First-principles data

AmI₂ in P2₁/c by PBEsol (remark: doubtful) → unit cell dimension a 7.236 Å; vs observed: a = 7.677, b = 8.311, c = 7.925 Å (diffraction, on the paper's own axes)
La₆IrO₁₂ in R-3, +3% biaxial strain parallel to (0001) by r2SCAN → unit cell dimension a 10.61 Å, lattice constant c 9.689 Å, density 6.421 g/cm3, mean nearest-neighbour distance 2.223 Å, minimum first-shell distance around La 2.368 Å, d_max from La to its first coordination shell 2.867 Å
C4H8N2O2Se in P-1, at 1.5 GPa by HSE06+D3 → unit cell dimension a 5.810 Å, cell length b 6.722 Å, lattice constant c 8.441 Å, density 2.116 g/cm3, mean nearest-neighbour distance 1.166 Å, minimum first-shell distance around C 1.071 Å
Y₂FeCoGe₄ in C2 by r2SCAN → unit cell dimension a 9.234 Å, cell length b 16.47 Å, lattice constant c 5.870 Å, density 6.856 g/cm3, mean nearest-neighbour distance 2.479 Å, lattice angle β of the conventional cell 108.4 deg
C₁₂H₁₀Cl₂HgN₂O₄ in P-1, 2 GPa by HSE06+D3 → unit cell dimension a 3.687 Å, cell length b 6.201 Å, lattice constant c 14.24 Å, density 2.722 g/cm3, mean nearest-neighbour distance 1.263 Å, minimum first-shell distance around N 1.323 Å; vs observed: C12H10Cl2HgN2O4 (P-1): a = 3.83, b = 6.563, c = 14.583 Å (single crystal, 298 K, single-crystal X-ray diffraction, on the paper's own axes)
KHBr2 in I4/mcm by HSE06 → unit cell dimension a 7.418 Å, lattice constant c 8.395 Å, density 2.874 g/cm3, mean nearest-neighbour distance 2.144 Å, minimum first-shell distance around K 3.484 Å, d_max from K to its first coordination shell 3.484 Å
ordered GaSc₀.₅Al₁.₅N₂P in Cm, +1% biaxial strain parallel to (001) by HSE06 → unit cell dimension a 17.87 Å, cell length b 3.495 Å, lattice constant c 5.581 Å, density 3.654 g/cm3, mean nearest-neighbour distance 2.008 Å, minimum first-shell distance around Sc 2.073 Å
BAl₆P₂As₅ in Imm2, -0.5% biaxial strain parallel to (001) by r2SCAN → unit cell dimension a 3.842 Å, cell length b 3.851 Å, lattice constant c 39.16 Å, density 3.492 g/cm3, mean nearest-neighbour distance 2.362 Å, minimum first-shell distance around Al 2.362 Å
CaTiF6 in Fm-3m by HSE06 → unit cell dimension a 8.265 Å, density 2.376 g/cm3, mean nearest-neighbour distance 1.918 Å, minimum first-shell distance around F 1.868 Å, d_max from F to its first coordination shell 1.868 Å
MgHg2ZnTe4 in Pmm2, -2% uniaxial strain along [001] by HSE06 → unit cell dimension a 4.582 Å, cell length b 9.196 Å, lattice constant c 6.282 Å, density 6.281 g/cm3, mean nearest-neighbour distance 2.734 Å, minimum first-shell distance around Te 2.661 Å
Ag₃GaTe₄ in I-42m by r2SCAN → unit cell dimension a 6.237 Å, lattice constant c 12.67 Å, density 6.088 g/cm3, mean nearest-neighbour distance 2.672 Å
In₂Ga₅Sb₇ in R3m by r2SCAN → unit cell dimension a 4.423 Å, lattice constant c 76.01 Å, density 5.533 g/cm3, mean nearest-neighbour distance 2.685 Å